Computed values

LDA run on W2Pt [#129] finished: mean atomic volume = 15 Å3/atom
r2SCAN+rVV10 run on BaFeO4 [#62] finished: mean atomic volume = 15 Å3/atom [experiment: volume 15.08 Å³/atom (diffraction)]
r²SCAN run on Ti2SnN [#59] finished: mean atomic volume = 15 Å3/atom
r2SCAN+D4 run on AgTa2F12 [#2] finished: mean atomic volume = 14 Å3/atom [experiment: volume 14.84 Å³/atom (diffraction)]